crystal, space group, system, theory, remark, result, experiment
fluorite zirconium oxide, -, pressure: 12 GPa, r²SCAN, -, calculated energy gap 4.1 eV, "ZrO2 (cubic fluorite, Fm-3m) at ambient pressure: band gap 5.8 eV (indirect)"
PbGe11, "P3m1, trigonal", -, GGA-PBEsol, -, V/N 25 A^3/atom, -
ordered In0.5Al0.5N, "Pmn21, orthorhombic", "+3% (001) biaxial strain, out-of-plane dimension fixed", GGA-PBE, -, calculated smallest direct gap 0.818 eV, "In0.5Al0.5N (alloy, wurtzite, P63mc): optical gap 2.56 eV (film, sputtered on sapphire, degenerate n-type 10^20-10^21 cm-3, Burstein-Moss shifted)"
ordered Sn0.5Ge0.5Se, "Cm, monoclinic", -, GGA-PBE, -, calculated energy gap 0.2 eV, -
PtCuAl, "Imma, orthorhombic", -, GGA-PBEsol, -, heat of formation -0.4 eV atom⁻¹, -
EuCo9Si4, "I4/mcm, tetragonal", -, PBE+U, -, V/N 12 A^3/atom, -
ordered AlSb0.5As0.5, "F-43m, cubic", -, r²SCAN, doubtful: it includes the strain energy of another functional's geometry, heat of formation -0.4 eV atom⁻¹, -
AgAlSSe, "Cc, monoclinic", ε_biax = -1.5% in the (010) plane, MACE-MPA-0 (machine-learned potential), -, strain-induced change in total energy 2.562 meV atom⁻¹; ⟨σ_∥⟩ (tension positive) -1.148 GPa, -
AgFeO2, Cmcm, -, LDA, -, calculated energy gap 0.0 eV, "AgFeO2 (3-layer polytype, R-3m): optical gap 1.82 eV (powder, diffuse reflectance)"
PdCoGaAl, "P4mm, tetragonal", -, GGA-PBEsol, -, density ρ 8.507 g cm⁻³; average nearest-neighbour interatomic distance 2.506 Å; lattice constant a 2.881 Å; c 6.165 Å; average Co-site bond length (8 nearest neighbors) 2.467 Å, -
cubic BaTiO3, Pm-3m, started as Pmmm, WC, doubtful: it includes the strain energy of another functional's geometry, total-energy difference E − E_Pm-3m 0.04 meV atom⁻¹, -
ordered Ga0.5Al0.5As, "P3m1, trigonal", ε_biax = +4.5% in the (0001) plane, GGA-PBEsol, -, strain-induced change in total energy 42.99 meV atom⁻¹; ⟨σ_∥⟩ (tension positive) 6.163 GPa, -
Pb3HfTi2O9, "Pmm2, orthorhombic", -, LDA+U, -, calculated smallest direct gap 2.668 eV, -
cubic lanthanum aluminum oxide, "Pm-3m, cubic", shear strain of +3.38% between the [001] and [110] directions, GGA-PBE, -, electron effective mass 0.59 m₀, -
Hf4CN3, Pm-3m, -0.5% biaxial strain in the (001) plane, PET-MAD-S 1.6 (machine-learned potential), -, V/N 12 A^3/atom, -
ordered Sn0.5Ge0.5S, "Pmc21, orthorhombic", same cell size and shape as PbGeS2, PBE0@PBE, -, calculated energy gap 2.1 eV, -
BaSrIn2O5, Cc, -, r²SCAN, -, heat of formation -2.3 eV atom⁻¹, -
ordered Ge0.75Si0.25, "R3m, rhombohedral", -, GGA-PBEsol, -, heat of formation 0.0 eV atom⁻¹, -
BAlPSb, "P3m1, trigonal", -, HSE, -, calculated smallest direct gap 1.814 eV, -
δ-niobium mononitride, -, -, GGA-PBE, -, lattice constant a 4.410 Å; density ρ 8.280 g cm⁻³; average nearest-neighbour interatomic distance 2.205 Å, "a = 4.39 Å (cubic, 298 K), density 8.371 g/cm³ (NaCl type, 298 K, theoretical, from lattice constants)"
Ni10Ga3Al3, Pm, -, GGA-PBE, -, highest spin magnetic moment among all atomic sites 0.000 Bohr magnetons, -
stannite Cu2ZnGeSe4, I-42m, +3% biaxial strain in the (001) plane, GGA-PBEsol, -, V/N 22 A^3/atom, unstrained Cu2ZnGeSe4 (I-42m): volume 21.73 Å³/atom (diffraction)
zirconium monosilicide (ZrSi), "Fm-3m, cubic", -, GGA-PBE, -, V/N 20 A^3/atom, ZrSi (Cmcm): volume 17.49 Å³/atom (diffraction)
Sc2AlN3, "I4/mmm, tetragonal", -, GGA-PBEsol, -, modulus of rigidity (Hill average) 166.3 GPa; polycrystalline Young's modulus (Hill) 397.7 GPa; second-order elastic constant C11 445.4 GPa; second-order elastic constant C12 69.43 GPa; second-order elastic constant C13 130.0 GPa; second-order elastic constant C33 408.0 GPa, -